DFT results

r²SCAN+rVV10 gives CsNpCuPo3 (Cmcm) a number of 5p electrons per cesium atom in filled states of 6.0, a centroid of the occupied Cs 5p PDOS (EF = 0) of -8.82 eV, a number of 6d electrons per neptunium atom in filled states of 2.3, a centroid of the occupied Np 6d PDOS (EF = 0) of -2.78 eV, a number of 5f electrons per neptunium atom in filled states of 4.1 and a centroid of the occupied Np 5f PDOS (EF = 0) of -0.89 eV.
r²SCAN predicts that GdThPd2 (Amm2) has a magnitude of CQ(Th) of 703 MHz and a highest pure quadrupole resonance frequency of thorium of 197 MHz.
r²SCAN gives Ni3Pt4Sb (I4/mmm) a V/N of 14 Å^3/atom.
r²SCAN gives MgIr2Zn6 (R-3m) a real part of the relative permittivity at 633 nm of 1.0 and an imaginary permittivity ε″ at 633 nm of 16.
r²SCAN predicts that Ag5PTe2S4 (Amm2) has an interband contribution to ε2 at 3 eV of 6.6 and an interband contribution to ε2 at 5 eV of 7.3.
r²SCAN+rVV10 gives La4B4Br5 (C2/m) a V/N of 26 Å^3/atom. In experiments on it, the volume is 25.61 Å³/atom (diffraction).
r²SCAN+rVV10 gives La4Bi2TeSe (P2/m) a C46 of 22.2 GPa.
r²SCAN shifted to the HSE06 gap gives NaSrTlSn (F-43m) a direct optical absorption coefficient α at λ = 589 nm of 88 per μm and an ideal solar cell efficiency for a 0.5 μm thick absorber with direct absorption only of 7.3 %.
r²SCAN+rVV10 gives C15H11CrNO3 (P-1) a number of 2p electrons per carbon atom in filled states of 2.7, a band center ε_2p − E_VBM of occupied C states of -5.48 eV, a number of 2p electrons per oxygen atom in filled states of 4.5 and a band center ε_2p − E_VBM of occupied O states of -6.10 eV.
r²SCAN gives Rh2Bi3 (R-3c) a CIELAB lightness L* of 79, a CIELAB red-green coordinate a* of 2, a color parameter b* of 1 and a metric chroma C*ab of 2.
r²SCAN+U+rVV10 shifted to the HSE06 gap predicts that CuCo2Cl6 (C2/c) has a calculated absorption onset energy minus bandgap of 0.02 eV, a direct absorption edge (α = 10 μm⁻¹) of 2.52 eV, a direct optical absorption coefficient α at λ = 589 nm of 0.00 per μm and an ideal solar cell efficiency for a 0.5 μm thick absorber with direct absorption only of 14.2 %.
r²SCAN+rVV10 gives C8H17Cl4N3O4Sn (Ima2) a number of 5p electrons per tin atom in filled states of 1.1, a band center ε_5p − E_VBM of occupied Sn states of -3.82 eV, a number of 2p electrons per carbon atom in filled states of 2.6, a band center ε_2p − E_VBM of occupied C states of -5.10 eV, a number of 2p electrons per oxygen atom in filled states of 4.7 and a band center ε_2p − E_VBM of occupied O states of -3.01 eV.
r²SCAN shifted to the HSE06 gap predicts that NaCl3 (Pnma) has a direct absorption edge (α = 1 μm⁻¹) of 4.07 eV, a calculated absorption onset energy minus bandgap of 0.12 eV, a direct absorption edge (α = 10 μm⁻¹) of 4.12 eV, a direct optical absorption coefficient α at λ = 589 nm of 0.00 per μm and an ideal solar cell efficiency for a 0.5 μm thick absorber with direct absorption only of 0.0 %.
r²SCAN predicts that BaCdBe2Cl8 (R-3) has an effective mass of electrons in the (001) plane of 1.8 m_0 and an electron m* (∥ c) of 1.1 m_0.
r²SCAN predicts that TiSiS (P4/nmm) has an average interband ε₂ between 800 and 2500 nm of 11.
r²SCAN+rVV10 gives BaSr3Ir (Pmn21) a mean Bader basin volume V_Bader of Ba of 44.9 Å3, a mean Bader basin volume V_Bader of Sr of 40.4 Å3 and a mean Bader basin volume V_Bader of Ir of 59.7 Å3.
r²SCAN+U gives RaVSi2O7 (I4/mmm) an effective mass of electrons in the (001) plane of 25 m_0 and an electron m* (∥ c) of 18 m_0.
r²SCAN gives Rb2TiF8 (C2/m) a ΔHf of -2.9 eV per atom.
r²SCAN gives Pu2Pt (Pnma) a magnetic moment on the platinum atom of -0.04 Bohr magnetons.
r²SCAN predicts that Pd4CuAu4 (I4/mmm) has a reflectivity for light of wavelength 450 nm of 53 %, a reflectivity for light of wavelength 550 nm of 59 %, a reflectivity for light of wavelength 633 nm of 63 % and a reflectivity for light of wavelength 650 nm of 64 %.
r²SCAN shifted to the HSE06 gap gives CsPdAlF6 (Pnma) a direct absorption edge (α = 1 μm⁻¹) of 4.21 eV, a calculated absorption onset energy minus bandgap of 0.39 eV, a direct absorption edge (α = 10 μm⁻¹) of 4.24 eV, a direct optical absorption coefficient α at λ = 589 nm of 0.00 per μm and an ideal solar cell efficiency for a 0.5 μm thick absorber with direct absorption only of 0.1 %.
r²SCAN predicts that CoNiZnGe (F-43m) has a CIELAB lightness L* of 73, a CIELAB red-green coordinate a* of -1, a color parameter b* of -1 and a metric chroma C*ab of 2.
r²SCAN+rVV10 predicts that CsTl2AsCl6 (R-3) has a minimum As–Cl interatomic distance of 2.50 Å, a minimum Tl–Cl interatomic distance of 3.15 Å and a minimum Cs–Cl interatomic distance of 3.35 Å.
r²SCAN gives Ag2PdO2 (C2/m) a C46 of 4.2 GPa.